Simulation summary

Co6PdNi [Pm], -4.5% (001) biaxial strain by LAK → density of states within about 0.2 eV of the Fermi energy 0.706 states/eV per atom, electron spin polarization in an energy window around E_F -68.83 %, maximum atom-resolved spin moment 1.975 μ_B
PtAl2 [I4/mcm] by DFT (LDA) → volume per atom 16 Å3/atom; vs measured: PtAl2 (Fm-3m): volume = 17.20 Å³/atom (diffraction)
K2PbCuBr6 [Fm-3m] by PET-OMat-S (machine-learned potential) → polycrystalline longitudinal sound velocity 2.820 km/s, transverse wave speed c_T in a polycrystalline solid 1.173 km/s, Debye temperature derived from elastic moduli 122.5 K
rock salt YAs by DFT-PBEsol → incompressibility 83 GPa